First-principles data

[r²SCAN+rVV10] KMo3Te3 in P63/m: net spin moment = 0.00 μ_B/atom
[HSE06 hybrid DFT] BeP2N4 in Fd-3m: formation enthalpy = -0.55 eV atom⁻¹
[derived from perturbation theory for the dielectric response (r²SCAN)] Cs2Ni3Se4 in Fmmm: greatest of the three principal refractive indices = 2.86, mean Born effective charge Z* of nickel = 0.03 e
[r2SCAN meta-GGA] YGe2 in I41/amd: solar absorptance of a flat surface = 40 %, plasmonic figure of merit −ε′/ε″ at 555 nm = 0.16, reflectance R at λ = 555 nm = 59 %, visible light transmittance of a film 10 nm thick = 20 %, reflectance difference between polarizations at 555 nm = 13 points
[HSE06 hybrid DFT] (HF)(NF3) in P21: computed band gap = 9.03 eV
[r2SCAN meta-GGA] Na5LuW4O16 in I41/a: ε∞ = 3.06, lowest optical phonon frequency at Γ = 55 cm⁻¹, maximum zone-center phonon frequency with LO-TO splitting = 956 cm⁻¹
[crystal optics for second-harmonic generation (r²SCAN's bands, shifted to HSE06's gap)] BePO2N in Cc, wavelength: 532: Poynting-vector walk-off ρ (optimal PM direction, λ = 532 nm) = 2.2 °, birefringence at 532 nm = 0.090, shortest phase-matching SHG output wavelength = 204 nm
[r²SCAN+D4] AlSiTe3 in P-31m: volume per atom = 29.4 A^3/atom
[r²SCAN, Reuss's bound at 300 K] calcite-type AlBO3: r2SCAN-calculated K_Reuss at room temperature = 211.8 GPa; vs experiment: bulk modulus 207.2 GPa (synchrotron powder XRD in a diamond anvil cell at room temperature)
[r2SCAN meta-GGA] 1T-ZrSe2 in P-3m1: computed Kane parameter Ep for the transition across the lowest direct bandgap = 2.69 eV, computed blueshift of the optical absorption onset from the electronic band gap = 0.67 eV
[phonons alone in r²SCAN, at 300 K] Th2BeAlSi2 in Imm2: r2SCAN electron mean free path at room temperature = 9.1 nm
[r²SCAN+rVV10] Ba2AsCl in R-3m: pressure coefficient of the mean refractive index = 41.43 10⁻³ per GPa, highest photoelastic stress coefficient = 35.11 per TPa, maximum acousto-optical figure of merit n⁶p²/(ρv³) for longitudinal sound waves = 143.7 10⁻¹⁵ s³/kg, highest value of the Brillouin figure n⁷p²/(ρv) = 1503.9 10⁻⁹ m² s/kg